Calculated properties

RuCoRh (Pmm2) | PBEsol | density of electronic states g(E) within roughly 0.4 eV on either side of the Fermi level: 1.330 states/eV per atom | degree of spin polarisation around EF: -9.37 % | highest spin moment of any atom: 1.308 μB
CaNi4O8 (R-3m), Sb substituting for Ni (site 2 of 2), 1 in 8 | WC (remark: doubtful: it includes the strain energy of another functional's geometry) | energy of substitution: -0.5 eV
LaY₄P₅ (001) (Immm), 10.0 Å thin film | r2SCAN | E_vac − EF: 3.7 eV
Sr₂Ni₃AuSb₄ (C222) | PBEsol+DMFT | largest long-lived d-shell local moment in the paramagnetic state: 0.226 μB | max. d-shell μ_inst: 0.979 μB
Sr₄GeTeI₂ (P2/m), neutral I on the Te site, 32-atom simulation cell, with respect to the elemental phases | PBEsol | formation energy: 0.6 eV
Heusler FeCo₂Ge | PBEsol | a-axis lattice constant: 5.650 Å; vs lab value: a = 5.751 Å (polycrystal, XRD)
La₄CoBi₂ (Cmmm) | AM05 | density of electronic states g(E) within roughly 0.4 eV on either side of the Fermi level: 0.709 states/eV per atom
CaCu8Zn4 (C2/m), In substituting for Zn, 1 in 8 | PBEsol | energy of substitution: 0.6 eV
ordered ReS₀.₅SeTe₀.₅ (P1̄) | PET-OMat-S+D3(BJ) (machine-learned potential) | incompressibility: 60 GPa
WZn₆ (Fm3̄m), Mo substituting for W, 1/4 substitution | r2SCAN-L (remark: doubtful: it includes the strain energy of another functional's geometry) | energy of substitution: -0.5 eV
ordered Cd₀.₅Zn₀.₅Se (I4̄2d), neutral interstitial Se, 32-site supercell | M06 | calculated maximum bandgap in the neighbourhood of the Fermi energy: 1.993 eV | calculated electronic gap between occupied and empty levels: 1.993 eV; vs lab value: undoped Cd0.5Zn0.5Se (alloy, F-43m): band gap 2.1 eV (experimental value quoted from Adachi's 2009 compilation)
CrTiTaC₃ (Cm), neutral Ta vacancy (site 2 of 2), 24-atom simulation cell, with respect to the elemental phases | HSE06 (remark: doubtful: it includes the strain energy of another functional's geometry) | formation energy: 8.1 eV
LiAgCl₂ (P4̄m2), neutral interstitial Ar atom, 32-site supercell | HSE06 | maximum host-atom displacement: 1.748 Å
Ca₂Rh₃Ni (R3̄m), Mn substituting for Ni, 1/4 substitution | AM05 | density of electronic states g(E) within roughly 0.4 eV on either side of the Fermi level: 0.943 states/eV per atom | degree of spin polarisation around EF: 0.50 % | net spin magnetisation per cell: 2.986 μB | highest spin moment of any atom: 3.057 μB
Cd₂Al₇GeAs₈S₂ (R3m), middle dopant–dopant configuration | HSE06 (remark: doubtful: a label or description may not fit the structure that was computed) | calculated maximum bandgap in the neighbourhood of the Fermi energy: 1.181 eV
La₃MoW₂N₆ (C2/m) | PBEsol (remark: doubtful: it relaxed to a cell whose proportions differ from the given one's by over 8%) | incompressibility: 200 GPa
Ta2VO6 (P42/mnm), Al substituting for V, 1 in 4 | r2SCAN (remark: not the ground state; doubtful: the moment doesn't fit the electron count, so bands are partly filled on this k-mesh) | net spin magnetisation per cell: 8.651 μB | highest spin moment of any atom: 2.192 μB
Pt₂In₃ (101̄0) (P3̄m1), 11.8 Å thin film | MS0 (remark: doubtful: it includes the strain energy of another functional's geometry) | surface energy γ: 1.3 J m-2
LaCuGa (P6̄2m) | optB86b-vdW (remark: doubtful: it includes the strain energy of another functional's geometry) | enthalpy of formation: -0.4 eV/atom
ordered In₀.₆Ga₀.₄Te₀.₆Se₀.₄ (I4/mmm) | LDA (remark: doubtful: it includes the strain energy of another functional's geometry) | enthalpy of formation: -0.3 eV/atom
ordered Mg₀.₅Cd₀.₅S₀.₇₅Te₀.₂₅ (R3m), neutral S vacancy (next to 3 Cd and 1 Mg), 32-atom simulation cell, with respect to the elemental phases | HSE06 (remark: doubtful: it includes the strain energy of another functional's geometry) | formation energy: 3.6 eV
ordered Nb₂BSn₀.₅Ge₀.₅ (112̄0) (P6̄m2), 4.9 Å thin film | r2SCAN | E_vac − EF: 3.9 eV
In₄Ga₃P₆As (Imm2), neutral In vacancy (site 2 of 4), 28-site supercell | LDA | calculated maximum bandgap in the neighbourhood of the Fermi energy: 0.409 eV | calculated electronic gap between occupied and empty levels: 0.000 eV
MgGa₂Se₂Te₂ (C2) | DD-r2SCANH | calculated maximum bandgap in the neighbourhood of the Fermi energy: 2.640 eV | calculated electronic gap between occupied and empty levels: 2.640 eV